DFT results

MgCdZn2Te4 (Cm) by r²SCAN => volume 31.4 Å³ per atom
tetragonal CeAsS (P4/nmm) by GGA-PBE => volume 21.9 Å³ per atom
tetragonal ordered K$_{0.5}$Li$_{0.5}$Au (P4/mmm), P = 2 GPa by GGA-PBE => volume 20.7 Å³ per atom
tetragonal Sn$_{2}$HF (P-4m2), P = 6 GPa by PET-OMat-S (machine-learned potential) (remark: doubtful: it relaxed to a cell whose proportions differ from the given one's by over 8%) => volume 16.8 Å³ per atom
tetragonal lutetium yttrium aluminum oxide LuYAl2O6 (P4/mmm) by SevenNet-0 (machine-learned potential) => volume 10.1 Å³ per atom
cubic CaZrO3 (Pm-3m), at 6 GPa by GGA-PBEsol => volume 13.3 Å³ per atom; vs lab value: CaZrO3 (Pm-3m) at ambient pressure: volume 12.99 Å³/atom (diffraction)
orthorhombic ordered PbS$_{0.5}$Te$_{0.5}$ (Pmmn) by PET-MAD-S 1.6 (machine-learned potential) => volume 30.9 Å³ per atom
monoclinic Hf$_{3}$ZrSe$_{3}$STe$_{4}$ (Cm), -0.8% [010] uniaxial strain by PBE+D3(BJ) => volume 26.2 Å³ per atom
CsRbGa2BrCl5 (Imm2) by MACE-MPA-0 (machine-learned potential) (remark: doubtful: it relaxed to a cell whose proportions differ from the given one's by over 8%) => volume 33.4 Å³ per atom
tetragonal Sr$_{2}$TiNbO$_{6}$ (I4/m), -3% (001) biaxial strain by MACE-MPA-0 (machine-learned potential) => volume 12.4 Å³ per atom
Rh6AgNi (P-6m2) by MACE-MPA-0 (machine-learned potential) => volume 14.2 Å³ per atom
hexagonal MoRu$_{9}$ (P-6m2) by r²SCAN => volume 13.7 Å³ per atom
cubic barium titanium molybdenum oxide Ba2TiMoO6 (Fm-3m) by PET-OMat-S (machine-learned potential) => volume 13.6 Å³ per atom
tetragonal Ti$_{4}$CN (I-4m2), +0.5% (001) biaxial strain by GFN1-xTB (tight binding) => volume 12.5 Å³ per atom
orthorhombic Hf$_{2}$ZrSiO$_{8}$ (Cmm2) by GGA-PBE => volume 11.5 Å³ per atom
ZrTaC2 (P4/mmm) by TPSS => volume 12.0 Å³ per atom